DFT results

vdW-DF2 gives cobalt sulfide (CoS2) (Pa-3) a bulk modulus B of 88 GPa. Experimentally, it has a bulk modulus of 118.3 GPa (cattierite, single crystal, isothermal, linear P-V fit to 3.6 GPa, static compression).

PBE+D3 gives bismuthinite (Bi2S3) (Pnma) a heat of formation of -0.44 eV atom⁻¹. Experimentally, it has a formation enthalpy of -143.1 kJ/mol (bismuthinite).

PBE+D3 gives matlockite-type PbBrF an effective isotropic shear modulus μ of 17.9 GPa, an orientation-averaged Young's modulus of 47.3 GPa, an isotropic Poisson's ratio of 0.324, a C11 of 75.2 GPa, a C12 of 40.5 GPa and a C13 of 36.6 GPa.

r2SCAN+D3 predicts that cesium silver vanadium sulfide (Cs2AgVS4) (Fddd) has a cell length a of 5.814 angstrom, a b-axis lattice constant of 13.970 angstrom and a lattice parameter c of 24.039 angstrom. Experiment gives it a = 5.846, b = 13.943, c = 24.241 Å (on the paper's own axes).

r2SCAN-L predicts that pyrite-type RuS2 (Pa-3) has a mean atomic volume of 15.1 A^3/atom. Measurements on it find a volume of 14.72 Å³/atom (diffraction).

GGA-PBE gives LiYbW2O8 (P2/c) a heat of formation of -2.40 eV atom⁻¹.

vdW-DF-cx predicts that calcium carbide (CaC2) (I4/mmm) has a mean atomic volume of 15.5 A^3/atom. Measurements on CaC2 (P-1) find a volume of 16.32 Å³/atom (diffraction).

revPBE+D3 predicts that alpha-Mg3Bi2 has a calculated bandgap of 0.00 eV. As measured, Mg3Bi2 (amorphous) has a band gap of 0.15 eV (film).

vdW-DF2 gives CsCdAuS2 (Cmme) a heat of formation of -0.86 eV atom⁻¹.

r2SCAN+D3 gives MnGa4 intermetallic (Im-3m) a longitudinal velocity of sound of 5.36 km s⁻¹, a transverse acoustic velocity of 3.28 km s⁻¹ and a Debye temperature (ΘD) of 419 K. When MnGa4 (Im-3m) is measured, the Debye temperature is 389 K (cubic PtHg4 type, calorimetric, relaxation calorimetry).

MS2 gives rutile (TiO2) an effective isotropic shear modulus μ of 118 GPa, an orientation-averaged Young's modulus of 303 GPa, an isotropic Poisson's ratio of 0.281, a C11 of 286 GPa, a C12 of 192 GPa and a C13 of 163 GPa. When TiO2 (P42/mnm) is measured, the shear modulus is 115 GPa (rutile), the Young's modulus is 284.2 GPa (density 4250 kg/m3, read from graph), the Poisson's ratio is 0.28 (296 K, purity 99.6%, sample density 4.01 g/cm3), the C11 is 284.2 GPa (rutile, single crystal, 100 K), the C12 is 177.96 GPa (rutile, single crystal, 298 K) and the C13 is 149 GPa (rutile, single crystal, 293 K).

revPBE+D3 gives sodium indium selenide (NaInSe2) (R-3m) a heat of formation of -0.86 eV atom⁻¹.

r2SCAN meta-GGA gives cubic TlI a heat of formation of -0.74 eV atom⁻¹. Experimentally, TlI (Cmcm) has a formation enthalpy of -123.8 kJ/mol (298 K).

HSEsol gives IrSn2 (Fm-3m) a cell length a of 6.293 angstrom. When it is measured, a = 6.34 Å (cF12).

G0W0 from r2SCAN gives Ba5Ta4O15 (P-3m1) (on the r2SCAN structure) a calculated bandgap of 5.10 eV. As measured, it has a band gap of 3.98 eV (powder, UV-vis diffuse reflectance).

SCAN gives strontium tin selenide (SrSn2Se4) (Fdd2) (remark: it relaxed far from the starting structure) a calculated bandgap of 1.47 eV.

HSE06 hybrid DFT gives Cd12Ge17B8O58 (P-4) (on the r2SCAN structure) a calculated bandgap of 3.80 eV. In the lab, Cd12Ge17B8O58 (phase not stated) shows a band gap of 4.27 eV (powder).

r2SCAN meta-GGA gives Li3Al2 intermetallic (R-3m) a cell length a of 4.450 angstrom and a lattice parameter c of 14.153 angstrom. Experiment gives it a = 4.482, c = 14.18 Å (powder X-ray diffraction).

r2SCAN+D3 predicts that Na2WO4 (Fd-3m) has an εs of 5.5. Experiment gives Na2WO4 (Fd-3m) a static permittivity of 5.6 (ceramic, microwave frequency).

HSE06+D3 predicts that PbFCl-type BiOBr (remark: the highest polar mode's) has a TO(Γ) frequency of 485 1/cm.

HSE06 hybrid DFT gives zinc scandium sulfide (ZnSc2S4) (Fd-3m) a heat of formation of -1.80 eV atom⁻¹.

PBE0 gives wurtz-stannite Cu2ZnSiS4 a calculated bandgap of 3.35 eV. When it is measured, the band gap is 2.94 eV (orthorhombic, wurtzite-derived).

B3LYP gives zinc indium sulfide (Zn3In2S6) (P3m1) (on the r2SCAN+rVV10 structure) a calculated smallest valence-to-conduction band separation at the same k-point of 1.03 eV. In experiments on Zn3In2S6 (P3m1), the band gap is 2.8 eV (optical absorption).

vdW-DF3-opt2 predicts that L21 Cu2MnAl has a mean atomic volume of 12.8 A^3/atom. Experimentally, Cu2MnAl (Fm-3m) has a volume of 13.17 Å³/atom (diffraction).

AM05 gives Rb3Sb2Br9 (P-3m1) a calculated smallest valence-to-conduction band separation at the same k-point of 1.89 eV. Experiment gives it an optical gap of 2.48 eV.

GGA-PBE predicts that rock-salt CaSe (remark: without LO-TO splitting) has an ω_max(Γ) of 169 1/cm. As measured, it has a highest zone-centre phonon of 168 cm⁻¹ (single crystal, infrared reflection).

PET-OMat, harmonic, on a structure that the potential relaxed and DFT didn't gives LiNiPO4 (Pnma) (remark: without LO-TO splitting) an ω_max(Γ) of 1095 1/cm.

GGA-PBEsol predicts that Hf3Ge2 (P4/mbm) has a mean atomic volume of 18.3 A^3/atom.

revPBE+D3 predicts that tongbaite (Cr3C2) has a mean atomic volume of 8.5 A^3/atom. When it is measured, the volume is 8.98 Å³/atom (diffraction).

HSE06 hybrid DFT gives Cs2MgGe3Se8 (P212121) (on the r2SCAN+rVV10 structure) a calculated bandgap of 2.49 eV. Experimentally, it has a band gap of 2.04 eV (orthorhombic).

revPBE+D3 gives cubic CdSe (F-43m) an effective isotropic shear modulus μ of 12.2 GPa, an orientation-averaged Young's modulus of 34.0 GPa, an isotropic Poisson's ratio of 0.388, a C11 of 59.3 GPa, a C12 of 46.5 GPa and a C13 of 46.5 GPa. In the lab, CdSe (F-43m) shows a Young's modulus of 53 GPa (film, on GaSb (211)B substrate, nanoindentation). In the lab, CdSe (P63mc) shows a shear modulus of 15.29 GPa (polycrystal, 295 K, from pulse-echo speeds of sound) and a Poisson's ratio of 0.37.

r2SCAN meta-GGA predicts that rutile ZnF2 (P42/mnm) has a high-frequency relative permittivity of 2.42.